Computed values

| crystal | space group | system | method | calculated band gap [eV] | measured |
|---|---|---|---|---|---|
| BN | #42 | P = 0.5 GPa | non-SCC DFTB+LJ (tight binding) | 3.70 | BN (hexagonal, P63/mmc) at ambient pressure: band gap 5.95 eV |
| AgAlSiSe4 | #82 | uniaxially strained by -2% along [001] | HISS | 3.33 | - |
| CdSiBi2 | #122 | uniaxially strained by +2% along [100] | sX-LDA | 0.00 | - |
| Ba3La3AlGa2Si3 | C2 | on the lattice of Ca3La3AlGa2Si3 | HSEsol | 0.00 | - |
| MoPtO4 | #109 | at the lattice parameters of MnPtO4 | AM05 | 0.00 | - |
| AuIn2 | #15 | - | WC | 0.00 | AuIn2 (Fm-3m): band gap 0 eV (a metal, no gap) |
| β-cristobalite SiO2 | #122 | under biaxial strain of +1.6% in the (001) plane, other dimensions fixed | BEEF-vdW | 5.59 | unstrained SiO2 (amorphous, fused silica): band gap 9.0 eV (298 K) |
| ordered Mg0.5Hg0.5Te | #31 | P = 1 GPa | r2SCAN+SOC | 0.88 | - |
| VW2C2N | #38 | - | HISS | 0.00 | - |
| SrCuSeF | #129 | uniaxially strained by +1% along [110] | HISS | 2.94 | SrCuSeF (P4/nmm): band gap 2.8 eV (film, UV-vis-NIR optical transmission) |
| CuAl5 | #47 | - | DFT-r2SCAN | 0.00 | - |
| ordered W0.75Mo0.25Si2 | #123 | - | DFT-HSE06 | 0.00 | - |
| LaYTa2O8 | #3 | (001) biaxial strain, ε = -1.2% | DFT (LDA) | 3.89 | - |
| Ga5PAs3Sb | #160 | uniaxially strained by +0.75% along [11-20] | HISS | 0.89 | - |
| Ba2IrO4 | #139 | uniaxially strained by -1.5% along [110] | optB88-vdW | 0.00 | Ba2IrO4 (I4/mmm): band gap 0.11 eV (film, 295 K, optical absorption edge) |
| ordered Cd0.4Zn0.6Se | #160 | at the lattice parameters of Mg2Zn3Se5 | DFT-HSE06 | 1.88 | - |